DFT results

Task: estimate the SevenNet-l3i5 (machine-learned potential) result for CSiO4 in Cmmm.
Answer: mean atomic volume 7.6 A^3/atom

Task: estimate the PET-MAD-S 1.6 (machine-learned potential) result for In3Ga3N4As2 in P3m1.
Answer: mean atomic volume 16.9 A^3/atom

Q: What does DFT-LDA give for LiAgIn2S4 in I-4?
A: The mean atomic volume is 22.3 A^3/atom.

Task: estimate the PET-OMAD-S (machine-learned potential) result for In2NP in R3m.
Answer: mean atomic volume 20.2 A^3/atom

Task: estimate the DFT (PBE) result for Zr4Co7Ge6 in Im-3m.
Answer: mean atomic volume 14.4 A^3/atom

Task: estimate the DFT (PBEsol) result for B3AlP4 in P-4m2.
Answer: mean atomic volume 13.5 A^3/atom

Q: What does PBE+D3(BJ) give for ZrSnSe4 in P2/m (-3% biaxial strain in the (100) plane)?
A: The mean atomic volume is 24.5 A^3/atom.

Q: What does DFT (PBE) give for CaZrIn3Sn3 in P4mm?
A: The mean atomic volume is 25.3 A^3/atom.

Q: What does PET-OMAD-S (machine-learned potential) give for sodium tungstate in Fd-3m (at 5 GPa)?
A: The mean atomic volume is 12.6 A^3/atom.
Experimentally, Na2WO4 (Fd-3m) at ambient pressure has a volume of 13.59 Å³/atom (298 K, diffraction).

Task: estimate the CHGNet 0.3.0 (machine-learned potential) result for cobalt monoboride in Pnma (-0.75% biaxial strain in the (001) plane).
Answer: mean atomic volume 7.7 A^3/atom
In experiments on unstrained CoB (Pnma), the volume is 7.86 Å³/atom (diffraction).

Task: estimate the PET-MAD-S 1.6 (machine-learned potential) result for LaIr3 in R-3m (+0.8% biaxial strain in the (0001) plane).
Answer: mean atomic volume 18.8 A^3/atom

Task: estimate the GFN1-xTB (tight binding) result for ZrTi3O8 in P-4m2 (-3% uniaxial strain along [001]).
Answer: mean atomic volume 10.8 A^3/atom

Q: What does PW91 give for RuIr in P4/mmm?
A: The mean atomic volume is 14.1 A^3/atom.

Task: estimate the PET-OMAD-S (machine-learned potential) result for Y2InGaO6 in P-6m2.
Answer: mean atomic volume 13.2 A^3/atom

Task: estimate the DFT (PBEsol) result for Pd2TeSe3 in P2_1 (-1% uniaxial strain along [001]).
Answer: mean atomic volume 20.4 A^3/atom

Task: estimate the DFT (PBEsol) result for Ta2NbWMo2 in Cmm2 (-0.5% biaxial strain in the (100) plane).
Answer: mean atomic volume 16.3 A^3/atom